compound; symmetry; functional; remark; isotropic modulus of rigidity [GPa]; isotropic Young's modulus [GPa]; isotropic Poisson's ratio; single-crystal elastic constant C11 [GPa]; single-crystal elastic constant C12 [GPa]; single-crystal elastic constant C13 [GPa]; lab value
rhodochrosite (MnCO3); R-3c; PBE+D3; D3 may have made this false; 44.3; 116; 0.315; 205; 88.9; 69.9; C11 224 GPa (Brillouin scattering), C12 93 GPa (Brillouin scattering), C13 76 GPa (Brillouin scattering)